Crystal  Space group  System  expt.  Functional  Remark  Work function [eV]
(111) face-centered cubic Rh surface  -  8.8 Å film  work function 5.46 eV (single crystal, (111) face, recommended value from a review of measurements)  vdW-DF-C09  -  5.2
(11-20) InGaAl2Sb4 surface  R3m  6.6 Å film  -  GGA-PBEsol  doubtful  4.8
(100) Co2NiSi6 surface  I4/mmm  7.5 Å film  -  GGA-PBE  -  5.1
MnFe2Co2  Imm2  (010) surface, 3.5 Å film  -  GGA-PBEsol  -  4.7
(11-20) ordered InP0.5As0.5 surface  R-3m  5.9 Å film  -  LDA  -  4.8
Ti2BC  -  (100) surface slab, about 9 Å thick (on the ordered crystal's own axes), with Hf for the outermost Ti  -  GGA-PBE  -  3.3
(100) TiNiGe2 surface  Pmn2_1  7.7 Å film  -  GGA-PBEsol  -  4.4
K  Im-3m  (111) surface, 7.6 Å film  K (Im-3m): work function 2.2 eV (value at 0 K)  GGA-PBE  -  2.2
(0001) ScZn3 surface  P6_3/mmc  8.8 Å film  -  AM05  -  3.5
(10-10) NaHg2 surface  P6/mmm  9.0 Å film  -  LDA  -  4.1
(010) ScVB2 surface  P2_1/m  7.6 Å film  -  GGA-PBE  -  3.6
(110) ordered W0.2Mo0.8 surface  I4/m  9.9 Å film  -  r²SCAN  -  3.8